DFT results

With optPBE-vdW, we obtain for Zr3NbC2N2 (space group R-3m) an average volume per atom of 12.3 Å3/atom. With MACE-MPA-0 (machine-learned potential), we obtain for orthorhombic Sb1 Sc4 Te3 (space group Pmm2, No. 25) an average volume per atom of 25.7 Å3/atom. With SevenNet-0 (machine-learned potential), we obtain for rhombohedral Hg3 Se3 Te4 Zn4 (space group R3m, No. 160) ((0001) biaxial strain, ε = +2%) an average volume per atom of 30.5 Å3/atom. Calculations on tetragonal Ge1 Li2 Ra1 Se4 (space group I4̄2m, No. 121) with DFT (r2SCAN) yield an average volume per atom of 26.9 Å3/atom. Calculations on orthorhombic Ag1 P1 S1 (space group Pnma, No. 62) (1 GPa) with PET-OMat-S (machine-learned potential) yield an average volume per atom of 20.9 Å3/atom. With TPSS, we obtain for cubic PbTiO3 (space group Pm-3m) an average volume per atom of 12.2 Å3/atom. Measurements on PbTiO3 (P4mm) find a volume of 12.67 Å³/atom (158 K, diffraction). Calculations on tetragonal Al4 Pt1 Sn1 (space group P4/mmm, No. 123) with DFT (PBEsol) yield an average volume per atom of 19.7 Å3/atom. With DFT (PBEsol), we obtain for hexagonal Ga3 Pd1 Sr2 (space group P6̄m2, No. 187) an average volume per atom of 24.4 Å3/atom.